We ran mTASK on Cd3Zn3SSe5 (P3m1, No. 156) and found that its calculated smallest valence-to-conduction band gap at the same k-point is 2.346 eV.
We ran HSE06 on LaCu2BiO2Se2 (P4mm, No. 99) and found that its calculated smallest valence-to-conduction band gap at the same k-point is 1.218 eV and its orientationally averaged effective hole mass (harmonic average) is 1.047 m_0.
When Ga2Al5Sb7 (R3m, No. 160) (-1% biaxial strain in the (0001) plane) is calculated with HSE06, the calculated smallest valence-to-conduction band gap at the same k-point is 1.422 eV.
When C2Br3N (P21/c, No. 14) (at 1.5 GPa) is calculated with TASK, the calculated smallest valence-to-conduction band gap at the same k-point is 4.031 eV.
We ran HSE06 on Al4SiC4 (P63mc, No. 186) (-1% uniaxial strain along [0001]) and found that its calculated smallest valence-to-conduction band gap at the same k-point is 2.697 eV, its strain energy per atom is 1.420 meV atom⁻¹ and its uniaxial stress (tension positive) is -4.067 GPa. Experimentally, unstrained Al4SiC4 (hexagonal wurtzite-type Al4SiC4, P63mc) has a smallest direct gap of 3.2 eV (phase modulated spectroscopic ellipsometry).
When CsHBr2 (I4/mcm, No. 140) (on the lattice of TlHBr2) is calculated with rSCAN, the calculated smallest valence-to-conduction band gap at the same k-point is 5.625 eV.
We ran optB86b-vdW on beta-InSe (P63/mmc) (-2% uniaxial strain along [0001]) and found that its calculated smallest valence-to-conduction band gap at the same k-point is 0.207 eV. In the lab, InSe (P63/mmc) shows a band gap of 1.34 eV (as the energy of the lowest free exciton, at 17 K, by optical absorption, on a single crystal).
When MgGa2HfO6 (R3, No. 146) (-1.5% uniaxial strain along [0001]) is calculated with PBEsol, the calculated smallest valence-to-conduction band gap at the same k-point is 3.751 eV.